Simulation summary

CsPbBr3 (cesium lead bromide) (space group R-3c) by DFT-HSE06 → volume 41.5 Å³/atom; vs observed: CsPbBr3 (Pnma): volume 39.83 Å³/atom (diffraction)
CeAg3Sb2 (space group P-3m1) by DFT-r2SCAN → net moment 0.17 μB/atom